compound; symmetry; system; method; remark; result; observed
rhombohedral β-CuCNS; -; -; CAM-B3LYP; -; "calculated maximum gap around the Fermi energy 6.318 eV; calculated HOMO-LUMO gap 6.318 eV"; optical gap = 3.6 eV (β, p-type, absorption edge at 345 nm, diffuse reflectance)
Cs1 H1 Na1 P1; #156; germanium-for-phosphorus substitution (Ge(P)), 16.7% Ge; HSE03; -; "calculated maximum gap around the Fermi energy 0.403 eV; net spin magnetization integrated over the cell 1 μB; maximum site-projected spin moment 0.279 μB"; -
InGa5P2As4; Pmm2; Cd substituting for Ga (site 1 of 5), 1 in 10; HSE06; -; "calculated maximum gap around the Fermi energy 1.145 eV; calculated HOMO-LUMO gap 0.000 eV"; -
VSn3S6Se2; Cm; neutral Cu interstitial, 24-atom cell; HSE06; -; "calculated maximum gap around the Fermi energy 0.683 eV; calculated HOMO-LUMO gap 0.000 eV; net spin magnetization integrated over the cell 3 μB; maximum site-projected spin moment 1.762 μB"; -
zincblende CdSe; #216; calcium-for-cadmium substitution (Ca(Cd)), 1 in 16; ωB97X; -; "calculated maximum gap around the Fermi energy 5.583 eV; calculated HOMO-LUMO gap 5.583 eV"; undoped CdSe (sphalerite, F-43m): band gap = 1.7 eV (300 K, direct)
Al4 Ga3 N7; #12; neutral aluminum vacancy (V(Al)) (site 1 of 2), 42-atom cell; r²SCAN+rVV10; doubtful: the moment doesn't fit the electron count, so bands are partly filled on this k-mesh; "calculated maximum gap around the Fermi energy 2.725 eV; calculated HOMO-LUMO gap 0.000 eV"; -
zincblende InN; -; chromium-for-indium substitution (Cr(In)), 1 in 16; HSE06; doubtful: the moment doesn't fit the electron count, so bands are partly filled on this k-mesh; "calculated maximum gap around the Fermi energy 0.422 eV; calculated HOMO-LUMO gap 0.000 eV; net spin magnetization integrated over the cell 2.75 μB; maximum site-projected spin moment 2.053 μB"; undoped InN (zincblende, F-43m): band gap = 0.61 eV (direct)
Mn1 Na2 Se4 Sn1; #81; -; r2SCAN; -; "calculated maximum gap around the Fermi energy 1.692 eV; calculated HOMO-LUMO gap 1.692 eV"; -
Ga1 Se1; #187; carbon-for-selenium substitution (C(Se)) (site 1 of 2), 1 in 16; HSE06+D3(BJ); -; "calculated maximum gap around the Fermi energy 1.131 eV; calculated HOMO-LUMO gap 0.740 eV"; undoped Ga1 Se1 (P-6m2): band gap = 2.1 eV (10 K, indirect gap)
Cd1 Hg2 S5 Zn2; #160; bismuth-for-cadmium substitution (Bi(Cd)), 1 in 4; HSE06; -; "calculated maximum gap around the Fermi energy 1.166 eV; calculated HOMO-LUMO gap 0.000 eV"; -
Pb2Cd2S3Te; P1; -; MN12-SX; -; "calculated maximum gap around the Fermi energy 1.384 eV; calculated HOMO-LUMO gap 1.384 eV"; -
Mg1 Mo3 S4; #2; -; DD-RSH-CAM; -; "calculated maximum gap around the Fermi energy 1.877 eV; calculated HOMO-LUMO gap 1.877 eV"; -
Ge1 O4 Ti1; #47; nitrogen-for-oxygen substitution (N(O)) (next to 3 Ge), 3.12% N; r²SCAN+D3(BJ); -; "calculated maximum gap around the Fermi energy 1.859 eV; calculated HOMO-LUMO gap 1.859 eV"; -
In3AlAs3Sb; Pmm2; -; r²SCANh; -; "calculated maximum gap around the Fermi energy 0.828 eV; calculated HOMO-LUMO gap 0.828 eV"; -
double perovskite Sr₂YSbO₆; -; chlorine-for-oxygen substitution (Cl(O)) (site 3 of 3), 1 in 24; MS-B86bl; -; "calculated maximum gap around the Fermi energy 2.951 eV; calculated HOMO-LUMO gap 0.022 eV"; -
Bi1 Hf2 Na1 O6; #44; -; r2SCAN; -; "calculated maximum gap around the Fermi energy 3.487 eV; calculated HOMO-LUMO gap 3.487 eV"; -
RbAgZnS2; Cmme; neutral S-on-Ag antisite, 40-atom cell; r2SCAN; -; "calculated maximum gap around the Fermi energy 2.278 eV; calculated HOMO-LUMO gap 0.000 eV"; undoped RbAgZnS2 (alloy, I4/mmm): band gap = 2.05 eV (UV-vis diffuse reflectance)
ordered Mg₀.₄Zn₀.₆S; #44; selenium-for-sulfur substitution (Se(S)) (next to 3 Mg and 1 Zn), 1 in 15; r²SCAN+D3(BJ); -; "calculated maximum gap around the Fermi energy 3.056 eV; calculated HOMO-LUMO gap 3.056 eV"; -
Hf1 Pt2 S10 Sn2; #156; aluminum-for-tin substitution (Al(Sn)) (site 1 of 2), 1 in 6; HSE06; -; "calculated maximum gap around the Fermi energy 0.802 eV; calculated HOMO-LUMO gap 0.000 eV"; -
M'-LuTaO₄; -; -; PBEsol; -; "calculated maximum gap around the Fermi energy 3.981 eV; calculated HOMO-LUMO gap 3.981 eV"; -
Nb1 Rb3 Se3 Te1; #160; neutral niobium vacancy (V(Nb)), 32-atom cell; HISS; -; "calculated maximum gap around the Fermi energy 1.442 eV; calculated HOMO-LUMO gap 1.442 eV; net spin magnetization integrated over the cell 1 μB; maximum site-projected spin moment 0.415 μB"; -
Cs3HSe2O8; C2/m; Rb substituting for Cs (9-fold site), 1 in 6; DD-RSH-CAM; doubtful: the cells may differ in a second way, such as a distortion that only some of them made, so their differences needn't come from the stated change; "calculated maximum gap around the Fermi energy 8.854 eV; calculated HOMO-LUMO gap 8.854 eV"; -
ordered ZnS₀.₁₂₅Se₀.₈₇₅; #8; neutral selenium vacancy (V(Se)) (site 5 of 5), 32-atom cell; r²SCAN+SOC; -; "calculated maximum gap around the Fermi energy 1.744 eV; calculated HOMO-LUMO gap 1.744 eV"; -
Al1 Ga3 In1 N5; #160; neutral indium on the gallium site (In(Ga)) (site 3 of 3), 40-atom cell; WC; -; "calculated maximum gap around the Fermi energy 0.827 eV; calculated HOMO-LUMO gap 0.827 eV"; -